r²SCAN predicts that Sc5InAlN7 (R3m) has a heat of formation of -1.71 eV/atom.
r2SCAN+SOC predicts that zirconium titanium nitride (ZrTi2N3) (P4/nmm) has a D(E) averaged from about 0.4 eV below to about 0.4 eV above EF of 0.391 states/eV per atom.
BEEF-vdW gives AlBa2GaGe2Zn4 (Amm2) a calculated energy band gap of 0.00 eV.
PET-MAD-S 1.6 (machine-learned potential) gives strontium magnesium zinc germanide (SrMgZn2Ge2) (P-3m1) (-2.4% biaxial strain parallel to (0001)) a V/N of 20.2 Å³ per atom.
MS-PBEl predicts that indium gallium arsenide (InGa5As6) (R3) has an average electron effective mass of 0.02 m0.
PBEsol gives L21 HfPd2Sn (remark: without LO-TO splitting) a highest Γ-point phonon frequency of 147 cm-1.
r2SCAN+D4 predicts that lithium bismuth sulfide (LiBiS2) (R-3m) (remark: without LO-TO splitting) has a highest Γ-point phonon frequency of 588 cm-1.
HSE06 predicts that strontium aluminum hafnium oxide (SrAl2HfO6) (R3) has a calculated minimum vertical band gap of 6.495 eV.
r2SCAN-L gives barium vanadium fluoride (BaVF6) (R-3m) a total magnetic moment per atom of 0.12 μ_B/atom.
PET-MAD-S 1.6 (machine-learned potential) gives HgGa4P4S (R3m) a lowest optical phonon frequency at Γ (imaginary shown as negative) of 27.70 cm-1.
PBEsol gives CdF6Si (R-3) a static k value of 5.6.
PBEsol gives CdHgMg2SSe3 (Amm2) (remark: doubtful) a static k value of 10.9.
HSE06+D3 gives antimonselite (antimony triselenide) (-1% biaxial strain parallel to (100)) a V/N of 27.4 Å³ per atom. When unstrained Sb2Se3 (Pnma) is measured, the volume is 26.92 Å³/atom (diffraction).
HSE06 predicts that AlMnSi (P42/mmc) (remark: doubtful) has a single-crystal elastic constant C44 of 73.42 GPa, a Hill-averaged Poisson ratio of 0.133, a speed of sound (longitudinal, polycrystalline) of 4.365 km s⁻¹, a vt (polycrystal) of 2.840 km s⁻¹ and a ΘD (elastic) of 367.9 K.
r²SCAN gives zinc mercury tungsten oxide (Zn3HgW2O8) (P1) (-1.2% [001] uniaxial strain) a lattice constant a of 4.804 Å, a b-axis length of 6.731 Å, a c-axis length of 6.902 Å, a density of 7.627 g cm⁻³, a ⟨dNN⟩ of 1.899 Å and a shortest bond length from Hg to its first coordination sphere of 2.361 Å.
r2SCAN50 predicts that ZnTl2SnAs4 (I-42m) (on the lattice of ZnIn2SnAs4) has a calculated energy band gap of 1.64 eV.